{"formula": "Li7 O6 Ta1", "sg": "No. 146", "case": "sheared by +2.25% between the [0001] and [11-20] axes", "xc": "SCAN", "absorption edge at α = 10 μm⁻¹ [eV]": 5.281, "reflectivity at 589 nm [%]": 9.543, "refractive index n (λ = 589 nm)": 1.894, "k at 589 nm": 0.000, "refractive index n (λ = 193 nm)": 1.875, "k at 193 nm": 1.176}
{"formula": "Kr", "sg": "Fm-3m", "xc": "LDA", "remark": "doubtful", "hole effective mass (harmonic mean over directions) [m_0]": 2.558}
{"formula": "As1 F5 Fr2 O1", "sg": "No. 107", "case": "uniaxial [110] strain of -0.8%", "xc": "HISS", "effective mass of electrons [m_0]": 0.55}
{"formula": "Cl4 H2 Sn2", "sg": "No. 14", "case": "at 0.5 GPa", "xc": "rVV10", "hole effective mass (harmonic mean over directions) [m_0]": 1.590}
{"formula": "C11b Cr2Al", "sg": "I4/mmm", "case": "at 2 GPa", "xc": "GGA-PBEsol", "density of states within about 0.2 eV of the Fermi energy [states/eV per atom]": 0.851, "average Fermi velocity [10⁵ m/s]": 2.747}
{"formula": "Cd1 In2 O4", "sg": "No. 160", "xc": "GGA-PBEsol", "C33 [GPa]": 213.1, "C44 [GPa]": 37.31, "Poisson's ratio (Hill)": 0.359, "v_L (polycrystal) [km/s]": 5.360, "shear sound speed (polycrystalline) [km/s]": 2.510, "elastic-constant Debye temperature T_D [K]": 350.3}
{"formula": "C2 Cu1 N2 Se2", "sg": "No. 12", "case": "at 1 GPa", "xc": "r2SCAN+D4", "remark": "doubtful", "magnetization M [μB/atom]": 0.07}
{"formula": "Au12 Sb1 Sn3", "sg": "No. 42", "xc": "GGA-PBEsol", "V/N [Å3/atom]": 18.5}
{"formula": "Al7 Cu2 Pt5", "sg": "No. 65", "case": "(001) biaxial strain, ε = -1.6%", "xc": "r²SCAN", "a-axis lattice constant [Å]": 4.046, "lattice parameter b [Å]": 28.33, "c lattice constant [Å]": 3.380, "ρ_calc [g/cc]": 11.07, "mean nearest-neighbour distance [Å]": 2.613, "minimum first-shell coordination distance d_min of Cu [Å]": 2.603}
{"formula": "Na2AlH5", "sg": "P4/mmm", "case": "+3.6% biaxial strain in the (110) plane, other dimensions held", "xc": "AM05", "hole effective mass (harmonic mean over directions) [m_0]": 0.988, "strain-induced change in total energy [meV per atom]": 6.143, "half-trace of the in-plane stress tensor (compression negative) [GPa]": 2.026}
{"formula": "beta-MgMoO4", "sg": "No. 12", "case": "(001) biaxial strain, ε = -2.25%", "xc": "HSE06+BSE", "binding energy of the first direct exciton [eV]": 2.127, "first bright exciton energy E_X [eV]": 4.275, "n at 589 nm including e–h interaction": 1.942, "lab value": "unstrained MgMoO4 (C2/m): refractive index 1.83 (powder, at 589 nm, middle principal value, grain immersion in white light)"}
{"formula": "Si1 Sn1", "sg": "No. 119", "xc": "GGA-PBEsol", "density of states within about 0.2 eV of the Fermi energy [states/eV per atom]": 0.404, "average Fermi velocity [10⁵ m/s]": 12.41}
{"formula": "Br1 Cs2 F2 I3", "sg": "No. 107", "xc": "r²SCAN", "calculated smallest valence-to-conduction band gap at the same k-point [eV]": 1.860}
{"formula": "Ge6 Ni6 U1", "sg": "No. 191", "xc": "SevenNet-l3i5 (machine-learned potential)", "lowest optical phonon frequency at Γ (imaginary shown as negative) [cm^-1]": -56.65}
{"formula": "MoIr5Si4", "sg": "P4/mmm", "xc": "MS-B86bl", "V/N [Å3/atom]": 13.3}
{"formula": "HfZr3Se12", "sg": "Cm", "case": "-1.5% uniaxial strain along [010]", "xc": "r²SCAN", "effective mass of electrons [m_0]": 0.44}
{"formula": "cubic double perovskite ScPb2TaO6", "case": "at 12 GPa", "xc": "WC", "calculated smallest valence-to-conduction band gap at the same k-point [eV]": 2.523}
{"formula": "Ga1 H1 Si1 Sr1", "sg": "No. 156", "case": "(10-10) biaxial strain, ε = +2.4%", "xc": "MS2", "remark": "doubtful", "hole effective mass (harmonic mean over directions) [m_0]": 0.251}
{"formula": "B2 Mo1 O6 Sn1", "sg": "No. 148", "xc": "OFR2", "remark": "doubtful: it includes the strain energy of another functional's geometry", "formation energy from the elements [eV per atom]": -1.93}
{"formula": "As2 Ga3 In1 N1 P1", "sg": "No. 25", "xc": "HSE", "calculated smallest valence-to-conduction band gap at the same k-point [eV]": 0.516}
{"formula": "Hf1 In2 Mg1 N4", "sg": "No. 10", "xc": "r²SCAN", "remark": "doubtful: two programs disagree under PBEsol", "refractive index n (λ = 589 nm)": 2.916, "k at 193 nm": 1.596}
{"formula": "WNi3AlGa", "sg": "P4mm", "xc": "PET-OMat-S (machine-learned potential)", "formation energy from the elements [eV per atom]": -0.31}
{"formula": "As1 C2 Ga1 Mn4", "sg": "No. 187", "case": "at 1.5 GPa", "xc": "GGA-PBEsol", "density of states within about 0.2 eV of the Fermi energy [states/eV per atom]": 0.582, "DOS spin polarization near E_F [%]": -24.13, "maximum site-projected spin moment [μ_B]": 1.740}
{"formula": "Bi1 Cd2 Ga1 O6", "sg": "No. 146", "xc": "GGA-PBEsol", "V/N [Å3/atom]": 12.3}
{"formula": "rhombohedral CoLa2MnO6", "xc": "AM05", "V/N [Å3/atom]": 11.3}
{"formula": "SrAgPb", "sg": "P-62m", "xc": "vdW-DF2", "density of states within about 0.2 eV of the Fermi energy [states/eV per atom]": 0.521}
{"formula": "Ag2 Be1 Ge1 Te4", "sg": "No. 40", "xc": "HSE", "calculated energy gap [eV]": 0.40}
{"formula": "Ca1 La1 Zn1", "sg": "No. 107", "xc": "GGA-PBEsol", "C13 [GPa]": 23.32, "C33 [GPa]": 48.47, "C44 [GPa]": 23.97, "Poisson's ratio (Hill)": 0.229, "v_L (polycrystal) [km/s]": 3.608, "shear sound speed (polycrystalline) [km/s]": 2.140}
{"formula": "Mn3Cr5Fe3Si5", "sg": "R3m", "case": "+3% biaxial strain in the (0001) plane, other dimensions held", "xc": "GGA-PBEsol", "remark": "doubtful", "DOS spin polarization near E_F [%]": -49.19, "maximum site-projected spin moment [μ_B]": 2.406, "strain-induced change in total energy [meV per atom]": 26.94, "half-trace of the in-plane stress tensor (compression negative) [GPa]": 12.23}
{"formula": "Hg1 N6", "sg": "No. 14", "case": "(100) biaxial strain, ε = +1.5%", "xc": "rev-vdW-DF2", "a-axis lattice constant [Å]": 3.832, "lattice parameter b [Å]": 16.74, "c lattice constant [Å]": 8.059, "ρ_calc [g/cc]": 3.961, "mean nearest-neighbour distance [Å]": 1.308, "minimum first-shell coordination distance d_min of N [Å]": 1.153}
{"formula": "Mg2CdZnTe4", "sg": "I-42m", "case": "+2% biaxial strain in the (001) plane", "xc": "M08-SO", "calculated energy gap [eV]": 3.45}
{"formula": "Rh2 Ta1 Ti1", "sg": "No. 123", "xc": "LAK", "calculated energy gap [eV]": 0.00}